Calculated properties

At the revPBE+D3 level, B2 LaMg (Pm-3m) shows a lattice constant a of 3.883 Å. When LaMg (Pm-3m) is measured, a = 3.965 Å (CsCl type, 298 K).

According to PBEsol, AlN (F-43m) has a lattice constant a of 4.378 Å. Experiment gives AlN (F-43m) a = 4.37 Å (zincblende).

At the SCAN level, silicon(IV) iodide (Pa-3) shows a lattice constant a of 12.174 Å. Experimentally, it has a = 12.01 Å (cubic).

According to rev-vdW-DF2, C15 GdPt2 has a lattice constant a of 7.680 Å. In experiments on it, a = 7.577 Å (C15 Cu2Mg type).

According to vdW-DF-cx, MnGeP2 (I-42d) has a lattice constant a of 5.490 Å and a lattice constant c of 10.436 Å.

At the vdW-DF2 level, TiBe12 (I4/mmm) shows a lattice constant a of 7.311 Å and a lattice constant c of 4.129 Å. In experiments on it, a = 7.376, c = 4.2 Å (powder, 303 K, X-ray diffraction).

At the r2SCAN+rVV10 level, cubic aluminum monophosphide shows a lattice constant a of 5.470 Å. Experimentally, it has a = 5.451 Å (cubic).

At the MS2 level, hcp holmium shows a lattice constant a of 3.549 Å and a lattice constant c of 5.505 Å. In the lab, it shows a = 3.564, c = 5.631 Å (hcp, 293 K).

At the BLYP level, CsCl-type RhGa shows a lattice constant a of 3.095 Å. Measurements on it find a = 3.01 Å (CsCl type).

At the B3LYP level, Ba3Tb2P4S16 (Pbcn) shows a lattice constant a of 19.793 Å, a lattice constant b of 10.600 Å and a lattice constant c of 13.009 Å. Experimentally, it has a = 19.113, b = 10.261, c = 12.616 Å (293 K, diffraction, on the paper's own axes).

According to r2SCAN-L, B2 IrAl has a lattice constant a of 3.004 Å. As measured, IrAl (Pm-3m) has a = 2.983 Å (CsCl type).

According to r²SCAN, pyrite-type manganese diselenide has a lattice constant a of 6.406 Å. In the lab, it shows a = 6.43 Å (cubic).